At the hybrid DFT (HSE06) level, ScNb2O6 [P21] (+2% uniaxial strain along [100]) shows a theoretical band gap of 0.00 eV.

At the SCAN+rVV10 level, Cs3LuF6 [Fm-3m] shows a theoretical band gap of 5.54 eV.

At the hybrid DFT (HSE06) level, Ba4Zn6AlTlSn8 [I-42m] shows a theoretical band gap of 0.00 eV.

At the r2SCAN+D3(BJ)-ATM level, CuIn5 [P4/mmm] (-4.5% biaxial strain in the (100) plane, other dimensions held) shows a theoretical band gap of 0.00 eV.

At the DFT (PBEsol) level, ordered Nb0.8Ta0.2C [I4/m] (on the lattice of Hf4TaC5) shows a theoretical band gap of 0.00 eV.

At the HSE12 level, AgInTe2 [I-42d] (at 4 GPa) shows a theoretical band gap of 1.46 eV. In experiments on AgInTe2 (I-42d) at ambient pressure, the band gap is 0.95 eV (photoconductivity).

At the r2SCAN-L level, InGa3As3Bi [R3m] shows a theoretical band gap of 0.00 eV.

At the SOGGA level, Tl2FeSnTe4 [I-42m] shows a theoretical band gap of 0.00 eV.

According to WC, CsNa2TaTeSe3 [Cm] has a theoretical band gap of 1.62 eV.

At the hybrid DFT (HSE06) level, Ir2NiCuAl4 [Amm2] shows a theoretical band gap of 0.00 eV.

At the HISS level, TiRhCuSn [F-43m] shows a theoretical band gap of 0.24 eV.

According to Hartree-Fock, BaPbAl4S8 [P422] (+3% biaxial strain in the (100) plane, other dimensions held) has a theoretical band gap of 9.83 eV.